Computed values

* BaSr2NiS3O (space group C2/c): PBEsol average DOS within approximately ±0.4 eV of the Fermi level 0.573 states/eV per atom, spin polarization near EF -48.77 %, highest zone-center phonon frequency of the computed cell 411.9 cm-1, highest spin magnetic moment among all atomic sites 0.985 μ_B
* cubic MgZrRu4 (space group F-43m): PBEsol V/N 15.7 A^3/atom
* tetragonal YMnRuSi2 (space group I-4m2): r2SCAN calculated density 6.135 g/cc, average distance from each atom to its closest neighbor 2.535 Å, mean separation ⟨d⟩ between manganese and its 4 closest neighbors 2.401 Å, mean separation ⟨d⟩ between ruthenium and its 4 closest neighbors 2.401 Å
* rhombohedral CoRhF6 (space group R-3): PET-OMat-S (machine-learned potential) G_VRH 27.73 GPa, Hill-averaged Young's modulus 64.12 GPa, C11 58.55 GPa, C12 -1.45 GPa, C13 26.77 GPa, C33 81.70 GPa
* tetragonal rutile SnO2: LDA V/N 11.9 A^3/atom; vs experimental value: volume 11.92 Å³/atom (diffraction)
* monoclinic Sn3S5Se (space group Cm): r2SCAN+D3(BJ) V/N 23.6 A^3/atom
* Ag2CdSiS4 (space group Pmn21), +1.6% biaxial strain in the (010) plane, other dimensions held: PBEsol+D3 calculated minimum direct band gap 1.185 eV; vs experimental value: unstrained Ag2CdSiS4 (Pmn21): band gap 2.56 eV (powder, diffuse reflectance)
* trigonal In3Al3N2Sb4 (space group P3m1): r2SCAN (remark: without LO-TO splitting) highest Γ-point phonon frequency 686 cm-1
* monoclinic WF3 (space group C2/m): r2SCAN+rVV10 unit-cell edge length a 4.537 Å, cell length b 7.856 Å, lattice constant c 5.416 Å, calculated density 8.636 g/cc, average distance from each atom to its closest neighbor 2.053 Å, β (conventional cell) 106.3 deg
* monoclinic NaLi3B2F10 (space group C2/m), +0.5% (001) biaxial strain: HISS V/N 11.0 A^3/atom
* hexagonal LaZn2 (space group P6/mmm): HSE06 average DOS within approximately ±0.4 eV of the Fermi level 0.743 states/eV per atom, highest zone-center phonon frequency of the computed cell 167.4 cm-1
* trigonal HfVS2Te2 (space group P-3m1), at the lattice parameters of HfSnS2Te2: r2SCAN+rVV10 average DOS within approximately ±0.2 eV of the Fermi level 0.668 states/eV per atom, spin polarization near EF 84.04 %, highest spin magnetic moment among all atomic sites 1.700 μ_B
* orthorhombic CaLaCu4 (space group Imm2), at the lattice parameters of CaLaAu4: HSE06 calculated electronic band gap 0.00 eV
* trigonal GaB2P3 (space group P3m1), -1.6% (0001) biaxial strain: PET-MAD-S 1.6 (machine-learned potential) E_strained − E_unstrained 6.351 meV atom⁻¹, mean in-plane stress (negative in compression) -4.587 GPa
* Zn3CdO4 (space group Pm-3m): PBEsol (remark: doubtful: the cell and its end members may not have kept one structure) E_mix (ref. ZnO and CdO, both Fm-3m) 91.15 meV atom⁻¹
* monoclinic BaSr5Ni2O8 (space group C2): LDA+U calculated electronic band gap 1.80 eV
* tetragonal Bi2O2Se (space group I4/mmm), uniaxially strained by +1% along [001]: HSE06 calculated electronic band gap 1.20 eV
* Tl2Au2Se3S (space group Amm2): r2SCAN average DOS within approximately ±0.2 eV of the Fermi level 0.050 states/eV per atom
* tetragonal TaNbCo2Si2 (space group P-4m2), -0.75% (001) biaxial strain: PBEsol E_strained − E_unstrained 2.122 meV atom⁻¹, mean in-plane stress (negative in compression) -3.136 GPa
* cubic PtAg3 (space group Pm-3m), at 4 GPa: LDA lowest Γ-point phonon frequency excluding acoustic modes (imaginary reported as negative) 127.6 cm-1
* tetragonal Mg3Co2Ga (space group P4/mmm): PBEsol (remark: without LO-TO splitting) highest Γ-point phonon frequency 307 cm-1
* hexagonal Ag5Sn (space group P-62m), +1% (0001) biaxial strain: PBEsol (remark: without LO-TO splitting) highest Γ-point phonon frequency 165 cm-1
* Bi3SbS4Br4 (space group P1): r2SCAN+D3(BJ) hole eff. mass (directional harmonic avg.) 1.082 m₀, highest zone-center phonon frequency of the computed cell 321.6 cm-1, E_mix (ref. SbSBr and BiSBr, both C2/m) -4.436 meV atom⁻¹
* rhombohedral MgHg3SeTe3 (space group R3m): SOGGA lowest Γ-point phonon frequency excluding acoustic modes (imaginary reported as negative) 16.08 cm-1